{"formula": "Gd3Ga5O12", "sg": "Ia-3d", "xc": "BLYP", "site-resolved spin magnetic moment of Gd [μB]": 6.83}
{"formula": "YFe3", "sg": "R-3m", "experimental value": "saturation moment per atom = 1.25 μB", "xc": "B3LYP", "net spin moment [μB per atom]": 1.66}
{"formula": "antifluorite K2Se", "experimental value": "formation enthalpy = -373 kJ/mol (CaF2 structure (C1), 298 K)", "xc": "hybrid DFT (HSE06)", "heat of formation [eV/atom]": -1.21}
{"formula": "BaCu2GeS4", "sg": "P3121", "experimental value": "band gap = 2.47 eV (powder)", "xc": "rev-vdW-DF2", "calculated energy band gap [eV]": 0.99}
{"formula": "B19 MoPt", "experimental value": "a = 4.475, b = 2.729, c = 4.914 Å (on the paper's own axes)", "xc": "PBE0", "unit cell dimension a [Å]": 4.445, "lattice constant b [Å]": 2.713, "cell length c [Å]": 4.943}
{"formula": "elpasolite Cs2NaFeCl6", "experimental value": "volume = 27.64 Å³/atom (300 K, diffraction)", "xc": "DFT-PBEsol", "V/N [A^3/atom]": 27.0}
{"formula": "cryolite-type K3YF6", "sg": "P21/c", "xc": "r²SCAN, harmonic", "remark": "without LO-TO splitting", "ω_max(Γ) [1/cm]": 464}
{"formula": "C15 YIr2", "experimental value": "a = 7.526 Å (MgCu2 type (C15))", "xc": "SCAN", "unit cell dimension a [Å]": 7.484}
{"formula": "BiNbO4", "sg": "Pnna", "experimental value": "optical gap = 3.08 eV (at an unstated temperature, by diffuse reflectance, on a polycrystal)", "xc": "HSEsol", "calculated energy band gap [eV]": 4.27}
{"formula": "CsAg5Te3", "sg": "P42/mnm", "xc": "PBE+D3", "calculated energy band gap [eV]": 0.00}
{"formula": "Na2SiO3", "sg": "Cmc21", "experimental value": "a = 10.43, b = 6.02, c = 4.81 Å (diffraction, on the paper's own axes)", "xc": "DFT-PBEsol", "unit cell dimension a [Å]": 10.556, "lattice constant b [Å]": 6.101, "cell length c [Å]": 4.819}
{"formula": "Ta3N5", "sg": "Cmcm", "case": "using the r²SCAN-relaxed structure", "xc": "hybrid DFT (HSE06)", "calculated min. direct gap [eV]": 2.48}
{"formula": "monoclinic LaPO4", "xc": "revPBE", "C33 [GPa]": 114, "C44 [GPa]": 38.9, "C66 [GPa]": 41.3}
{"formula": "BaPd(IO3)4", "sg": "P1", "experimental value": "band gap = 1.97 eV (UV-vis diffuse reflectance)", "xc": "DFT (r2SCAN)", "calculated energy band gap [eV]": 2.35}
{"formula": "Nd3Te4", "sg": "I-43d", "experimental value": "a = 9.43 Å (diffraction)", "xc": "r²SCAN+rVV10", "unit cell dimension a [Å]": 9.501}
{"formula": "BaMnF4", "sg": "Cmc21", "xc": "BLYP", "bulk modulus B [GPa]": 51}
{"formula": "SrMn2As2", "sg": "P-3m1", "experimental value": "a = 4.306, c = 7.315 Å (X-ray diffraction)", "xc": "BEEF-vdW", "unit cell dimension a [Å]": 4.308, "cell length c [Å]": 7.308}
{"formula": "K3B6O10Br", "sg": "R3m", "experimental value": "volume = 13.08 Å³/atom (293 K, diffraction)", "xc": "BEEF-vdW", "V/N [A^3/atom]": 13.7}
{"formula": "Cs2NaBiCl6", "sg": "Fm-3m", "experimental value": "volume = 31.87 Å³/atom (298 K, diffraction)", "xc": "r²SCAN+D4", "V/N [A^3/atom]": 31.8}
{"formula": "Cu2MnAl Heusler alloy", "sg": "Fm-3m", "experimental value": "a = 5.95 Å (L21, 298 K)", "xc": "HSEsol", "unit cell dimension a [Å]": 5.945}
{"formula": "wurtzite GaN", "sg": "P63mc", "experimental value": "volume = 11.52 Å³/atom (diffraction)", "xc": "DFT-PBE", "V/N [A^3/atom]": 11.8}
{"formula": "Sr3Cu2Sc2O5S2", "sg": "I4/mmm", "experimental value": "volume = 15.42 Å³/atom (diffraction)", "xc": "DFT-PBE", "V/N [A^3/atom]": 15.7}
{"formula": "antifluorite Rb2O", "xc": "r²SCAN+D4", "calculated energy band gap [eV]": 1.85}
{"formula": "EuIr2Si2", "sg": "I4/mmm", "experimental value": "Debye temperature = 270 K (single crystal, calorimetric, low-temperature specific heat)", "xc": "DFT-PBEsol", "longitudinal velocity of sound [km/s]": 5.03, "speed of sound (shear) [km/s]": 3.00, "Debye temperature (Θ_D) [K]": 385}
{"formula": "β-Ag2MoO4", "xc": "PBE0", "remark": "of the electrons alone, at long wavelengths", "optical refractive index": 2.02, "n_max − n_min": 0.000}
{"formula": "Na2MnGe2Se6", "sg": "I4/mcm", "xc": "AM05", "remark": "in its own antiferromagnetic order", "net spin moment [μB per atom]": 0.00}
{"formula": "tetragonal BaO2", "sg": "I4/mmm", "xc": "PBE0", "calculated energy band gap [eV]": 4.48}
{"formula": "Ba4B11O20F", "sg": "Cmc21", "experimental value": "volume = 12.04 Å³/atom (296 K, diffraction)", "xc": "DFT-PBEsol", "V/N [A^3/atom]": 12.1}
{"formula": "Ba3MgTa2O9", "sg": "P-3m1", "case": "using the r²SCAN-relaxed structure", "xc": "G0W0 from r²SCAN, plus r²SCAN's shift by spin-orbit coupling", "calculated energy band gap [eV]": 5.35}
{"formula": "Li2EuGeS4", "sg": "I-42m", "experimental value": "a = 6.545, c = 7.696 Å", "xc": "DFT-PBE", "unit cell dimension a [Å]": 6.554, "cell length c [Å]": 7.741}
{"formula": "Tl6SI4", "sg": "P4/mnc", "case": "cell and ions relaxed in r2SCAN+rVV10", "experimental value": "band gap = 2.1 eV", "xc": "r²SCAN with spin-orbit coupling", "calculated min. direct gap [eV]": 1.56}
{"formula": "dhcp La", "sg": "P63/mmc", "xc": "HSEsol", "net spin moment [μB per atom]": 0.00}